At the r²SCAN level, B1 aluminium nitride shows a V/N of 8.2 Å^3/atom. In the lab, AlN (P63mc) shows a volume of 10.43 Å³/atom (diffraction).